| Formula | Space group | System | Theory | Remark | Result | observed |
|---|---|---|---|---|---|---|
| Hf2ZrN2 | R3m | (11-20) surface, 11.2 Å film | TASK | - | workfunction 3.1 eV | - |
| Nb8Mn3Fe5 | Pm-3m | - | HISS | - | calculated electronic band gap 0.0 eV | - |
| CsNiCl3-type CsCdBr3 | - | Zn incorporated on the Cd sublattice, site fraction 1/12 | DSH | - | calculated largest gap near EF 5.848 eV; calculated energy separation between the highest filled and lowest empty states 5.848 eV | undoped CsCdBr3 (P63/mmc): optical gap 4.1 eV (experimental value quoted from earlier work) |
| monoclinic Ga2 In1 P3(100) | C2 | 11.8-Å-thick slab | r2SCAN | - | valence band maximum below the vacuum level 5.4 eV | - |
| Ba2GaAsP | Pmmn | - | PBEsol | - | DOS near EF (about ±0.4 eV) 0.321 states/eV per atom | - |
| triclinic Si3 Sn1 | P1 | neutral Sn vacancy (site 2 of 2), Sn-rich limit, 32-atom supercell | r2SCAN+rVV10 | - | ΔEf 3.5 eV | - |
| tetragonal Cu1 Ta1 Ti1 | P4/nmm | - | PBEsol | - | DOS near EF (about ±0.4 eV) 0.896 states/eV per atom | - |
| orthorhombic Cu2 Hg1 Se2 Si1 Te2 | Fmm2 | Ga incorporated on the Hg sublattice, site fraction 1/4 | MS-PBEl | doubtful: it includes the strain energy of another functional's geometry | substitution energy 0.2 eV | - |
| chalcopyrite CuGaSe2 | - | - | PBEsol+D3 | - | formation enthalpy -0.4 eV per atom | formation enthalpy -316.6 kJ/mol |
| Cs4Rb4ZnHgBi4 | C2/m | - | PET-MAD-S 1.6 (machine-learned potential) | - | bulk modulus B0 9 GPa | - |
| orthorhombic Br2 Lu1 S2 Sc1 | Pmm2 | 2D sheet, layer count 1 | MS-B86bl | doubtful | valence band maximum below the vacuum level 6.8 eV | - |
| orthorhombic Hg1 Mg2 S3(010) | Fdd2 | 6.1-Å-thick slab | PBEsol | - | γ_surf 0.5 J/m^2 | - |
| monoclinic Fe3 Ni6 Pd1 | P21/m | - | r2SCAN | - | formation enthalpy -0.1 eV per atom | - |
| orthorhombic Fe2 Ga1 Mn1(010) | Immm | 6.0-Å-thick slab | PBEsol | - | calculated electronic band gap 0.0 eV | - |
| trigonal C1 Mo1 N1 Ta1 | P-3m1 | P incorporated on the C sublattice, site fraction 1/8 | PBEsol | - | substitution energy 0.2 eV | - |
| BiSbS3 | C2/m | - | rev-vdW-DF2 | - | avg. distance from Bi to its 5 NNs 2.805 Å | - |
| BaMgAl2Si | Imm2 | - | r2SCAN | - | cell volume per atom 24 Å3/atom | - |
| tetragonal Ca3 Pd2 | P4/mbm | - | r2SCAN | - | DOS near EF (about ±0.4 eV) 0.421 states/eV per atom | - |
| trigonal Co1 Ge2 In3 Sc3 | P31m | As incorporated on the Ge sublattice, site fraction 1/6 | r2SCAN | - | substitution energy -0.2 eV | - |
| TiTaMo2 | P4mm | - | PET-OMat-S (machine-learned potential) | without LO-TO splitting | highest optical phonon frequency at Γ 263 cm^-1 | - |
| Sn5Ge9 | Cm | neutral Ge-on-Sn antisite (site 5 of 5), 42-atom cell, Ge-rich | SevenNet-0 (machine-learned potential) | - | ΔEf 0.1 eV | - |
| tetragonal Fe2 Ni3 Pt5(101) | P4/mmm | 10.6-Å-thick slab | HISS | doubtful: it includes the strain energy of another functional's geometry | γ_surf 1.8 J/m^2 | - |
| Mg1 Sc3 Zn1 | - | slab cut parallel to the (010) plane, film thickness ca. 10 Å, Miller indices {001} referred to the underlying tetragonal lattice | PBEsol | - | a-axis length 4.677 Å; b-axis lattice constant 4.683 Å; average nearest-neighbor distance ⟨dNN⟩ 2.911 Å; thickness between the outermost atoms 7.000 Å | - |
| tetragonal Al2 Ni2 Pt1 Ru1 | P4mm | - | r2SCAN | - | cell volume per atom 13 Å3/atom | - |
| tetragonal Ir5 Rh4(100) | I4/mmm | 8.1-Å-thick slab | HISS | doubtful: it includes the strain energy of another functional's geometry | γ_surf 2.9 J/m^2 | - |
| ScVFe2 | P4/mmm | - | HSE06 | - | calculated electronic band gap 0.0 eV | - |
| 6H-SiC | P63mc | Mo incorporated on the Si sublattice (site 3 of 3), site fraction 1/24 | r2SCAN+rVV10 | - | net μ_spin per cell 2 Bohr magnetons; maximum atom-resolved spin moment 1.109 Bohr magnetons | - |
| tetragonal B1 Ge2 Ru2 Sr1 | P4/mmm | Ba incorporated on the Sr sublattice, site fraction 1/4 | r2SCAN | - | DOS near EF (about ±0.4 eV) 0.376 states/eV per atom | - |
| B8 AlAs | - | - | HSE06 | - | DOS near EF (about ±0.4 eV) 0.148 states/eV per atom | - |
| orthorhombic Ga2 Se1 Te1 | Pnma | 2D sheet, number of layers: 2 | LDA (VWN) | - | reciprocal of the direction-averaged inverse hole effective mass 1.904 m₀ | - |
| tetragonal Sb1 Si1 V1(100) | P4/nmm | 5.3-Å-thick slab | r2SCAN | doubtful | DOS near EF (about ±0.2 eV) 0.352 states/eV per atom | - |
| tetragonal Br1 Cl5 Rb2 Sn1 | I4mm | - | HSE06 | - | formation enthalpy -1.5 eV per atom | - |